Calculated properties

Formula; Space group; Case; Method; Remark; Theoretical band gap [eV]; observed
rhombohedral Li2O6TaV; R3; -; GW (G0W0@PBE); -; 4.03; -
alpha-plumbous fluoride; -; (010) face, 3.9 Å film; HSE06@PBE; -; 5.89; bulk PbF2 (Fm-3m): band gap 5.84 eV (298 K, reflectance)
rhombohedral In2PSb; R3m; (11-20) face, 8.8 Å film; GGA-PBEsol; -; 0.91; -
tetragonal Ag2Na2SeTe; P4mm; -; GGA-PBEsol; doubtful: the gap is so narrow that the bands may be crossed or inverted; 0.07; -
cubic Hg4SeTe3; P-43m; -; GGA-PBEsol; -; 0.00; -
Al2SeTe; -; two-dimensional (2D) nanosheet; optB86b-vdW; -; 1.70; -
triclinic GeO8Si3; P1; -; PBEsol+D3; -; 5.00; -
tetragonal Br2ClIIn2Tl2; P4mm; -; r²SCAN; doubtful: the step to a band edge, which was taken from another method's bands, may not hold here; 1.88; -
monoclinic Mg3Pb2Se6Sn; C2/m; (010) face, 12.4 Å film; GGA-PBEsol; -; 0.74; -
GeSi3; Fmm2; (100) surface, 7.8 Å film, hydrogen-capped; GGA-PBEsol; -; 1.21; -
monoclinic InSe; C2/m; -; HSE06@PBE; -; 1.04; InSe (layered): band gap 1.29 eV (indirect)
SiO2; -; (10-10) film, about 7 Å thick; HSE06@PBE; -; 4.03; -